First-principles data

At the HSE level, monoclinic Na2Cr2SiSe6 (C2/m) shows a computed lowest direct bandgap of 2.12 eV. At the HSE level, monoclinic Cs2SbHCl6 (Cm) shows a computed lowest direct bandgap of 4.23 eV, a bandgap calculated with spin–orbit coupling (SOC) of 3.84 eV and a computed minimum direct band gap with spin-orbit coupling of 4.15 eV. At the HSE level, tetragonal ordered Mg0.25Cd0.75Te (I-42m) shows a computed lowest direct bandgap of 2.01 eV, a bandgap calculated with spin–orbit coupling (SOC) of 1.72 eV and a computed minimum direct band gap with spin-orbit coupling of 1.72 eV. According to HSE, trigonal CsRb3Cr2O8 (P-3m1) has a computed lowest direct bandgap of 4.63 eV and a bandgap calculated with spin–orbit coupling (SOC) of 4.51 eV. At the HSE level, orthorhombic Ba2LaGaS5 (Cmc21) shows a computed lowest direct bandgap of 2.44 eV and a bandgap calculated with spin–orbit coupling (SOC) of 2.42 eV. At the HSE level, trigonal Cs3BaGe2Br9 (P-3m1) shows a computed lowest direct bandgap of 2.86 eV and a bandgap calculated with spin–orbit coupling (SOC) of 2.77 eV. At the HSE level, orthorhombic NaBaPaO4 (Imma) shows a computed lowest direct bandgap of 5.00 eV, a bandgap calculated with spin–orbit coupling (SOC) of 4.68 eV and a computed minimum direct band gap with spin-orbit coupling of 4.75 eV. Experimentally, Bi1.5In0.5Se3 (alloy, R-3m) has a band gap of 0.6 eV (film, optical). According to HSE, orthorhombic Bi3InSe6 (Cmc21) has a computed lowest direct bandgap of 1.57 eV, a bandgap calculated with spin–orbit coupling (SOC) of 1.07 eV and a computed minimum direct band gap with spin-orbit coupling of 1.13 eV. According to HSE, monoclinic MgSn(SO4)2 (C2/m) has a computed lowest direct bandgap of 5.62 eV, a bandgap calculated with spin–orbit coupling (SOC) of 5.33 eV and a computed minimum direct band gap with spin-orbit coupling of 5.55 eV. At the HSE level, monoclinic Ba2Al2S5 (C2/c) shows a computed lowest direct bandgap of 4.35 eV and a bandgap calculated with spin–orbit coupling (SOC) of 4.25 eV. According to HSE, monoclinic CsSrZnCl5 (C2/c) has a computed lowest direct bandgap of 6.19 eV and a bandgap calculated with spin–orbit coupling (SOC) of 6.16 eV. At the r2SCAN+U level, orthorhombic CsPbMoF6 (Imma) shows a computed lowest direct bandgap of 3.33 eV and a bandgap calculated with spin–orbit coupling (SOC) of 2.95 eV. According to HSE, CsScGeBr6 (P312) has a computed lowest direct bandgap of 3.87 eV and a bandgap calculated with spin–orbit coupling (SOC) of 3.79 eV. According to r2SCAN+U, monoclinic Sm2CoPdO6 (P21/c) (remark: 4f levels left out) has a computed lowest direct bandgap of 1.64 eV. According to HSE, trigonal RbSrVCl6 (P312) has a computed lowest direct bandgap of 3.11 eV. At the HSE level, monoclinic C10H4Cl2N4S4 (P21/c) shows a computed lowest direct bandgap of 2.10 eV and a bandgap calculated with spin–orbit coupling (SOC) of 2.02 eV. According to GW (G₀W₀@r2SCAN), monoclinic BeAs2 (C2/c) has a computed lowest direct bandgap of 1.21 eV, a QP renormalization factor Z_VBM of 0.76, a Z factor at the conduction band edge of 0.77, a bandgap calculated with spin–orbit coupling (SOC) of 1.13 eV and a computed minimum direct band gap with spin-orbit coupling of 1.13 eV. At the HSE level, TlOsF6 (R-3m) shows a computed lowest direct bandgap of 3.60 eV. According to HSE, rhombohedral Na2CaPbCl6 (R3) has a computed lowest direct bandgap of 5.34 eV, a bandgap calculated with spin–orbit coupling (SOC) of 4.62 eV and a computed minimum direct band gap with spin-orbit coupling of 4.62 eV. According to HSE, tetragonal Fr2V3O8 (P4bm) has a computed lowest direct bandgap of 3.09 eV and a bandgap calculated with spin–orbit coupling (SOC) of 3.09 eV. According to r2SCAN+rVV10, CaSn3S4 (Pm) has a computed lowest direct bandgap of 0.71 eV and a bandgap calculated with spin–orbit coupling (SOC) of 0.51 eV. According to HSE, orthorhombic In3O2F5 (Pnma) has a computed lowest direct bandgap of 3.11 eV and a bandgap calculated with spin–orbit coupling (SOC) of 3.10 eV. At the HSE level, Na3CrV3S8 (R3m) shows a computed lowest direct bandgap of 0.94 eV. At the HSE level, cubic Cs2KLuCl6 (Fm-3m) shows a computed lowest direct bandgap of 6.67 eV and a bandgap calculated with spin–orbit coupling (SOC) of 6.60 eV. At the r²SCAN level, monoclinic KTaSiO5 (C2/c) shows a computed lowest direct bandgap of 4.09 eV and a bandgap calculated with spin–orbit coupling (SOC) of 3.97 eV. According to HSE, rhombohedral GdTlPo2 (R-3m) has a computed lowest direct bandgap of 0.80 eV. According to HSE, rhombohedral CsCd4As3 (R-3m) has a computed lowest direct bandgap of 0.08 eV and a bandgap calculated with spin–orbit coupling (SOC) of 0.00 eV. At the HSE level, tetragonal BaAmVO4 (I4mm) shows a computed lowest direct bandgap of 0.84 eV. According to HSE, orthorhombic K2LiSrBr5 (Cmc21) has a computed lowest direct bandgap of 5.54 eV, a bandgap calculated with spin–orbit coupling (SOC) of 5.40 eV and a computed minimum direct band gap with spin-orbit coupling of 5.40 eV. According to r2SCAN+rVV10, monoclinic AgBiGe2Se6 (C2/c) has a computed lowest direct bandgap of 1.10 eV and a bandgap calculated with spin–orbit coupling (SOC) of 0.61 eV. At the HSE level, triclinic C14H14N2O2S2 (P-1) shows a computed lowest direct bandgap of 3.95 eV and a bandgap calculated with spin–orbit coupling (SOC) of 3.95 eV. According to HSE, orthorhombic Cs2MoS4 (Pnma) has a computed lowest direct bandgap of 2.55 eV and a bandgap calculated with spin–orbit coupling (SOC) of 2.55 eV.